DFT results

Within PET-MAD-S 1.6+D3(BJ) (machine-learned potential), Hf3ZrO8 in P-42m, No. 111 (-3.6% biaxial strain in the (001) plane) is found to have a lowest zone-centre optic mode frequency (negative when imaginary) of 85.93 cm⁻¹. CaMn2As2 in P-3m1, No. 164 (-2% biaxial strain in the (0001) plane) was studied in PBEsol, where its magnetic moment per atom equals 0.00 μB per atom. Within PBE, Ba3Cd2As4 in C2/m, No. 12 (-1.2% uniaxial strain along [010]) is found to have an a of 17.32 Å, a b-axis lattice constant of 4.598 Å, a lattice constant c of 7.451 Å, a volumetric mass density of 5.652 g cm⁻³, a mean distance to the closest neighbouring atom of 2.920 Å and a minimum distance from Cd to its nearest neighbors of 2.765 Å. Experimentally, Ba3Cd2As4 (C2/m) has a = 17.089, b = 4.608, c = 7.304 Å (single crystal, 296 K, single-crystal X-ray diffraction, on the paper's own axes). Within rev-vdW-DF2, Pb2SiC in Pmm2, No. 25 (-3.6% uniaxial strain along [001]) is found to have an a of 3.183 Å, a b-axis lattice constant of 3.633 Å, a lattice constant c of 7.991 Å, a volumetric mass density of 8.167 g cm⁻³, a mean distance to the closest neighbouring atom of 2.239 Å and a minimum distance from Pb to its nearest neighbors of 2.425 Å.